We ran HSE on tetragonal MgPt4PdSb (P4/mmm, no. 123) (ε_biax = +1.5% in the (001) plane, all other strains zero) and found that its density of states within about 0.2 eV of the Fermi level is 0.264 states/eV per atom.
When hexagonal Ta2MoS4Se2 (P-6m2, no. 187) (biaxially strained by -1.5% in the (0001) plane) is calculated with rev-vdW-DF2, the volume is 20 Å³ per atom.
We ran GGA-PBEsol on SiO2 (P21/c) (-1.5% biaxial strain in the (100) plane) and found that its mean electron effective mass is 0.57 electron masses. Experimentally, SiO2 (amorphous) has an electron mass of 0.5 m_e (film, tunnelling effective mass, thermally grown thin oxide, Fowler-Nordheim tunnelling).
We ran GGA-PBEsol on cubic In4SnSe4 (Pa-3, no. 205) and found that its calculated smallest direct gap is 0.915 eV. In the lab, it shows a band gap of 1.6 eV (powder, diffuse reflectance UV-visible spectroscopy).
When tetragonal Sm2Ir3PdSi4 (P-4m2, no. 115) is calculated with GGA-PBEsol, the density of states within about 0.2 eV of the Fermi level is 2.414 states/eV per atom, the spin polarisation near the Fermi level is 75.00 % and the largest spin moment on one atom is 5.467 μB.
When tetragonal Ba2RuFeO6 (I4/mmm, no. 139) is calculated with HSE, the net magnetic moment is 0.8 μB per atom.
We ran LDA on hexagonal Fe3In (P63/mmc, no. 194) (parallel spin alignment) and found that its density of states within about 0.2 eV of the Fermi level is 0.746 states/eV per atom, its spin polarisation near the Fermi level is -3.40 % and its largest spin moment on one atom is 2.179 μB.
We ran LDA on cubic ScHfIrCo (F-43m, no. 216) (biaxially strained by +1% in the (110) plane) and found that its net magnetic moment is 0.1 μB per atom.
When trigonal In2TiF6 (P-3m1, no. 164) (+2.4% strain along [1-100], no Poisson relaxation) is calculated with N12-SX, the calculated smallest direct gap is 3.583 eV.
When Li3NbS2Se2 (Cmm2) (+0.8% biaxial strain in the (100) plane) is calculated with HSE, the lattice constant a is 8.446 Å, the lattice constant b is 9.063 Å, the lattice constant c is 6.230 Å, the density is 2.339 g/cm³, the mean distance to the nearest neighbour is 2.390 Å and the shortest distance from Nb to its first shell of neighbours is 2.258 Å.
We ran rev-vdW-DF2 on monoclinic AlInCl6 (C2/c, no. 15) and found that its density is 3.018 g/cm³, its mean distance to the nearest neighbour is 2.411 Å, its lattice constant a is 11.96 Å, its lattice constant b is 10.82 Å, its lattice constant c is 6.116 Å and its β of the conventional cell is 99.70 °.
We ran HSE06+D3 on C20H16Br2 (P-1) (at 1.5 GPa) and found that its longest distance from H to its first shell of neighbours is 1.084 Å and its change in volume is -10.12 %.
We ran LDA on trigonal YScAu2Si2 (P3m1, no. 156) (at a pressure of 12 GPa) and found that its density of states within about 0.2 eV of the Fermi level is 0.342 states/eV per atom.
When hexagonal MnNi6Zn (P-6m2, no. 187) (-2.4% [1-100] uniaxial strain) is calculated with GGA-PBEsol, the volume is 11 Å³ per atom.
We ran r²SCAN on monoclinic Mg3Al2P4 (C2/c, no. 15) (at a pressure of 3 GPa) and found that its volume is 19 Å³ per atom.
When monoclinic Sn4Ge2Se3Te3 (P2/m, no. 10) (biaxially strained by -0.5% in the (001) plane) is calculated with r²SCAN, the lattice constant a is 7.348 Å, the lattice constant b is 4.262 Å, the lattice constant c is 10.61 Å, the density is 6.199 g/cm³, the mean distance to the nearest neighbour is 2.970 Å and the shortest distance from Sn to its first shell of neighbours is 2.986 Å.